Simulation summary

Task: estimate the GGA-PBEsol result for GaZn [P-6m2].
Answer: atomic volume 16 A^3/atom

Q: What does PET-OMat-S+D3(BJ) (machine-learned potential) give for LiICl2 [R-3m]?
A: The atomic volume is 31 A^3/atom.

Q: What does PET-OMAD-S (machine-learned potential) give for Mg3VN3 [Cmcm]?
A: The atomic volume is 12 A^3/atom.

In the lab, LiNbO3 (R3c) shows a volume of 10.63 Å³/atom (293 K, diffraction).
Q: What does GGA-PBE give for LiNbO3 [P4mm]?
A: The atomic volume is 13 A^3/atom.